1. Cd2GeSe4 in Pmn21: HSEsol calculated band gap 2.19 eV
2. wurtz-stannite Cu₂CdSiS₄: PBE calculated band gap 0.95 eV [experiment: band gap = 2.45 eV (wurtz-stannite, 300 K, indirect)]
3. Na₅InS₄ in I222: HSE06 calculated band gap 3.15 eV
4. OsInGa₂ in Pmn2₁: HSE06 calculated band gap 1.04 eV
5. Ca2BeN2 in Ibam: HSE06 calculated band gap 2.75 eV
6. BaMnO₂ in P3₁21: HSE06 calculated band gap 2.31 eV
7. potassium thioarsenate (K₃AsS₄) in Pnma: DD-r2SCANH with spin-orbit coupling calculated band gap 4.44 eV
8. KMo₄O₁₂ in Cmm2: r2SCAN+rVV10 calculated band gap 0.00 eV
9. Cu₂GaBS₄ in I-42m: r2SCAN calculated band gap 1.03 eV
10. defect chalcopyrite zinc gallium selenide: DD-r2SCANH with spin-orbit coupling calculated band gap 2.76 eV [experiment: band gap = 2.47 eV (powder, 295 K, diffuse reflectance)]
11. bismuth oxyfluoride (BiOF) in Ccc2: HSE06 calculated band gap 5.04 eV [experiment: BiOF (P4/nmm): band gap = 3.4 eV]
12. Na2Mg6O7 in R-3m: HSE06 calculated band gap 0.00 eV